Computed values

[r²SCAN] Pb3WO6 (Pc): volume = 16.3 Å^3/atom
[r²SCAN] VCoBe2 (I4/mmm): volume = 9.8 Å^3/atom
[r²SCAN] Cs2Ni3S2 (R-3m): volume = 28.6 Å^3/atom
[r2SCAN+U] Ruddlesden-Popper Sr3Cr2O7: volume = 12.2 Å^3/atom
[r2SCAN+rVV10] TlAuS2 (P3121): volume = 23.1 Å^3/atom
[r²SCAN] LiRhV2O6 (Pnnm): volume = 9.4 Å^3/atom
[r2SCAN+rVV10] silver hexafluoroantimonate (R-3): volume = 14.8 Å^3/atom [experimental value: AgSbF6 (Ia-3): volume 14.93 Å³/atom (diffraction)]
[PBE0] potassium tetrafluorobromate (I4/mcm): volume = 18.3 Å^3/atom [experimental value: volume 17.61 Å³/atom (diffraction)]
[PBE] YUB8 (Cmmm): volume = 10.0 Å^3/atom
[r²SCAN] LuSF (P4/nmm): volume = 15.4 Å^3/atom [experimental value: LuSF (R-3m): volume 18.72 Å³/atom (diffraction)]
[r2SCAN+U] CaMnO3 (R-3): volume = 11.5 Å^3/atom
[r2SCAN+rVV10] AgTaCl7 (C2/m): volume = 27.1 Å^3/atom
[r²SCAN] barium orthoborate (Cmc21): volume = 18.0 Å^3/atom
[HSEsol] Be3Se2S (Cmc21): volume = 15.8 Å^3/atom
[r²SCAN] Ba4Mo9S22 (P-1): volume = 22.2 Å^3/atom
[r2SCANh] Lu2AgTaO6 (R3): volume = 13.1 Å^3/atom